{"compound": "L10 RhTi", "method": "r2SCAN, from the Fermi surface", "mean plasma frequency [eV]": 5.38}
{"compound": "Al4LaMg", "space_group": "P6/mmm, no. 191", "method": "r2SCAN, from the Fermi surface", "mean plasma frequency [eV]": 4.38}
{"compound": "Al3Co4Fe", "space_group": "P4/mmm, no. 123", "method": "r2SCAN, from the Fermi surface", "mean plasma frequency [eV]": 3.84}
{"compound": "orthorhombic dinickel silicide", "method": "r2SCAN, from the Fermi surface", "mean plasma frequency [eV]": 4.38, "measured": "plasma energy = 2.4 eV (optical)"}
{"compound": "CrGa5Rh6", "space_group": "Cmmm, no. 65", "method": "r2SCAN, from the Fermi surface", "mean plasma frequency [eV]": 3.11}
{"compound": "DyAl2", "space_group": "Fd-3m", "method": "r2SCAN, from the Fermi surface", "mean plasma frequency [eV]": 3.64}
{"compound": "L12 AlZr3", "method": "r2SCAN, from the Fermi surface", "mean plasma frequency [eV]": 3.69}
{"compound": "Al6Re", "space_group": "Cmcm, no. 63", "method": "r2SCAN, from the Fermi surface", "mean plasma frequency [eV]": 3.20}
{"compound": "Co9NdSi4", "space_group": "I4/mcm, no. 140", "method": "r2SCAN, from the Fermi surface", "mean plasma frequency [eV]": 2.29}
{"compound": "LiPr3Rh3", "space_group": "Cmcm, no. 63", "method": "r2SCAN, from the Fermi surface", "mean plasma frequency [eV]": 2.89}
{"compound": "AlCu3", "space_group": "Pmmn, no. 59", "method": "r2SCAN, from the Fermi surface", "mean plasma frequency [eV]": 8.05}
{"compound": "Al9Co3U2", "space_group": "Cmcm, no. 63", "method": "r2SCAN, from the Fermi surface", "mean plasma frequency [eV]": 0.92}
{"compound": "Nb2Co3Ga", "space_group": "P63/mmc", "method": "r2SCAN, from the Fermi surface", "mean plasma frequency [eV]": 2.83}
{"compound": "AlCu3Ni4", "space_group": "I4/mmm, no. 139", "method": "r2SCAN, from the Fermi surface", "mean plasma frequency [eV]": 4.43}
{"compound": "Co4GaGe3", "space_group": "R3, no. 146", "method": "r2SCAN, from the Fermi surface", "mean plasma frequency [eV]": 2.72}
{"compound": "Ni3Ir2", "space_group": "I4/mmm", "method": "r2SCAN, from the Fermi surface", "mean plasma frequency [eV]": 6.07}
{"compound": "Al2Hf", "space_group": "Fd-3m, no. 227", "method": "r2SCAN, from the Fermi surface", "mean plasma frequency [eV]": 2.23}
{"compound": "Ga3Rh4Si", "space_group": "R3, no. 146", "method": "r2SCAN, from the Fermi surface", "mean plasma frequency [eV]": 3.83}
{"compound": "CaO6V3", "space_group": "P42/nmc, no. 137", "method": "r2SCAN, from the Fermi surface", "mean plasma frequency [eV]": 1.36}
{"compound": "Er3NiAl3Ge2", "space_group": "P-62m", "method": "r2SCAN, from the Fermi surface", "mean plasma frequency [eV]": 3.21}
{"compound": "AlCaNi2", "space_group": "Pmma, no. 51", "method": "r2SCAN, from the Fermi surface", "mean plasma frequency [eV]": 4.37}
{"compound": "Cu4Ge2Hf3", "space_group": "P-62m, no. 189", "method": "r2SCAN, from the Fermi surface", "mean plasma frequency [eV]": 2.44}
{"compound": "CaCuIr", "space_group": "Imma, no. 74", "method": "r2SCAN, from the Fermi surface", "mean plasma frequency [eV]": 4.19}
{"compound": "Mo2Nb2W3", "space_group": "I4/mmm, no. 139", "method": "r2SCAN, from the Fermi surface", "mean plasma frequency [eV]": 6.81}
{"compound": "LaCuSn", "space_group": "P63/mmc", "method": "r2SCAN, from the Fermi surface", "mean plasma frequency [eV]": 2.02}
{"compound": "orthorhombic nickel monosilicide", "space_group": "Pnma, no. 62", "method": "r2SCAN, from the Fermi surface", "mean plasma frequency [eV]": 5.43, "measured": "plasma energy = 3.8 eV (Drude fit to optical constants)"}
{"compound": "Co3Ga2Mn3", "space_group": "R3m, no. 160", "method": "r2SCAN, from the Fermi surface", "mean plasma frequency [eV]": 3.04}
{"compound": "Al6Fe5", "space_group": "I4/mmm, no. 139", "method": "r2SCAN, from the Fermi surface", "mean plasma frequency [eV]": 3.05}
{"compound": "Al5Cu5Sr2", "space_group": "Cmmm, no. 65", "method": "r2SCAN, from the Fermi surface", "mean plasma frequency [eV]": 4.82}
{"compound": "Al4Co2Mn", "space_group": "R-3m, no. 166", "method": "r2SCAN, from the Fermi surface", "mean plasma frequency [eV]": 4.13}
{"compound": "CuRh2Sb", "space_group": "Fm-3m, no. 225", "method": "r2SCAN+rVV10, from the Fermi surface", "mean plasma frequency [eV]": 5.11}
{"compound": "Co2Ge2La", "space_group": "I4/mmm, no. 139", "method": "r2SCAN, from the Fermi surface", "mean plasma frequency [eV]": 3.10}